PBE run on FeCo3B2 [No. 42] finished: theoretical band gap = 0.00 eV
rev-vdW-DF2 run on Rb2PdTe2 [No. 71] finished: theoretical band gap = 0.58 eV
rVV10 run on fcc Cu (0 0 1), 5.4 Å thick film finished: theoretical band gap = 0.00 eV [observed: bulk Cu (Fm-3m): band gap 0 eV (a metal, no gap)]
MS2 run on Rb3AgAu2C6N6 [P-1] finished: theoretical band gap = 3.27 eV
HSE06@PBE run on CdCl2 [No. 166], atomically thin sheet, thickness of 4 layers finished: theoretical band gap = 4.88 eV [observed: bulk CdCl2 (R-3m): band gap 6.4 eV (single crystal, near-normal-incidence reflectance)]
PBEsol run on GeSi2N4 (0 1 0) [No. 11], 6.0 Å thick film finished: theoretical band gap = 1.68 eV
PBE run on AuIn, (110)-oriented film, t ≈ 8 Å, outermost Au atoms replaced with Ag finished: theoretical band gap = 0.00 eV
PBE run on CuAs2 (1 0 0) [No. 58], 4.7 Å thick film finished: theoretical band gap = 0.00 eV
PBE run on HfTiN2 (0 1 0) [No. 12], 7.7 Å thick film finished: theoretical band gap = 0.00 eV
PBE+D4 run on SrI2 (1 0 0) [No. 62], 6.3 Å thick film finished: theoretical band gap = 4.03 eV
HSE06 run on CsRbPtI6 [F-43m] finished: theoretical band gap = 1.18 eV
HSE06@PBE run on InGaAlN3 [P21], (001) surface, 4.9 Å film finished: theoretical band gap = 2.48 eV
WC run on rhombohedral LaOF (11-20), 8.0 Å thick film finished: theoretical band gap = 4.28 eV
PBE+D3(BJ) run on AgAl (11-20) [No. 166], 7.3 Å thick film finished: theoretical band gap = 0.00 eV
PBE run on InI, (010)-oriented film, film thickness ~12 Å finished: theoretical band gap = 1.41 eV
HSE06 run on half-Heusler ZrNiSn (1 1 0), 6.4 Å thick film (remark: doubtful: the run may have ended in a false, metastable or unconverged electronic or spin state) finished: theoretical band gap = 0.00 eV [observed: bulk ZrNiSn (half-Heusler, F-43m): band gap 0.66 eV (single crystal, ARPES)]
HSE06+D3(BJ) run on Al4GaP3As2 [No. 8] finished: theoretical band gap = 1.97 eV
HSE06 run on CuP2 (0 0 1) [No. 14], 13.7 Å thick film (remark: doubtful: the step to a band edge, which was taken from another method's bands, may not hold here) finished: theoretical band gap = 0.47 eV [observed: bulk CuP2 (P21/c): band gap 1.51 eV (optical absorption edge at room temperature)]
r2SCAN run on Sr2OI2 [No. 72] finished: theoretical band gap = 3.88 eV
HSE06@PBE run on diamond cubic Si (1 1 1) [No. 227], 9.4 Å film with H-terminated surfaces finished: theoretical band gap = 1.72 eV [observed: bulk Si (diamond cubic, Fd-3m): band gap 1.1 eV]
PBE run on Co2GaAs (0 0 1) [No. 4], 14.2 Å thick film finished: theoretical band gap = 0.00 eV
PBEsol run on SnSi2CGe2 [No. 156] finished: theoretical band gap = 0.00 eV
AM05 run on Li2PdO2 (0 1 0) [No. 71], 7.6 Å thick film finished: theoretical band gap = 0.74 eV
HSE06@PBE run on Zn2GeSiN4 [No. 7] finished: theoretical band gap = 4.04 eV
HSE06@PBE run on Al2AsSb (11-20) [No. 160], 8.5 Å thick film finished: theoretical band gap = 1.50 eV
HSE06@PBE run on Cd3ZnTe3Se [Amm2] finished: theoretical band gap = 1.34 eV
LDA (VWN) run on rock-salt RbBr (0 0 1), 6.8 Å thick film finished: theoretical band gap = 4.19 eV [observed: bulk RbBr (rocksalt, Fm-3m): band gap 7.4 eV]
PBEsol run on LiAgF2 (1 0 0) [No. 31], 7.8 Å thick film finished: theoretical band gap = 1.20 eV
PBEsol run on Ta2VC3 (0 0 1) [No. 71], 13.8 Å thick film finished: theoretical band gap = 0.00 eV
r²SCAN+D4 run on LiIn [Pm-3m], (110) surface, 18.9 Å film finished: theoretical band gap = 0.00 eV
HSE06+D3(BJ) run on CdHgSSe (11-20) [No. 156], 8.6 Å thick film finished: theoretical band gap = 2.01 eV
PBE run on CrNiTe2 (11-20) [No. 164], 4.0 Å thick film (remark: doubtful) finished: theoretical band gap = 0.00 eV